| Compound | Space group | System | measured | Functional | Remark | Result |
|---|---|---|---|---|---|---|
| intermetallic NiAl2 | P-3m1 | - | - | LDA (VWN) | doubtful | ⟨v_F⟩ 5.825 10⁵ m/s |
| Ga3PO7 | R3m | neutral O vacancy (3-fold site), 33-atom cell, from the pure elements | - | DFT-LDA | doubtful: it includes the strain energy of another functional's geometry | formation energy 5.17 eV |
| intermetallic Zr4AlPb | P-6m2 | - | - | EAM (force field) | - | C44 5.79 GPa; Poisson's ratio (Voigt–Reuss–Hill average) 0.447; longitudinal wave speed c_L in a polycrystal 4.228 km s⁻¹; shear sound speed (polycrystalline) 1.315 km s⁻¹; Θ_D (elastic) 152.5 K |
| InGaS3 | R3c | (11-20) surface, 12.7 Å film | - | PET-OMat-S (machine-learned potential) | doubtful: the cells may differ in a second way, such as a distortion that only some of them made, so their differences needn't come from the stated change | specific surface energy -0.08 J m⁻² |
| Sr2HfSiO6 | Fm-3m | - | - | r²SCAN | - | formation energy per atom -3.38 eV atom⁻¹ |
| magnesium copper oxide (MgCuO2) | I41/amd | (001)-oriented surface, 6.8 Å slab | - | PW91 | doubtful: it includes the strain energy of another functional's geometry | specific surface energy 0.25 J m⁻² |
| barium strontium titanium oxide (BaSr2Ti3O9) | P-3m1 | - | - | MACE-MPA-0 (machine-learned potential) | - | volume 12.6 Å³ per atom |
| rock salt SnSe | Fm-3m | - | SnSe (Pnma): formation enthalpy -91 kJ/mol (298 K, thermochemical tables) | GGA-PBE | doubtful: it includes the strain energy of another functional's geometry | formation energy per atom -0.42 eV atom⁻¹ |
| Co | Fm-3m | (110)-oriented surface, 7.5 Å slab | - | GGA-PBE | - | electronic DOS in a window of about ±0.2 eV centered on the Fermi energy 1.131 states/eV per atom; spin polarization ratio near the Fermi energy -73.96 %; maximum local spin moment 1.835 μB |
| ordered AlAs0.25P0.75 | Pm-3m | - | - | PET-OMat-S (machine-learned potential) | - | volume 17.0 Å³ per atom |
| ScPO4 | I-4 | (100)-oriented surface, 5.7 Å slab | - | PBE0 | - | EA 2.02 eV |
| Sr2F3Cl | R3m | (11-20)-oriented surface, 6.3 Å slab | - | PBE0@PBE | - | EA 0.83 eV |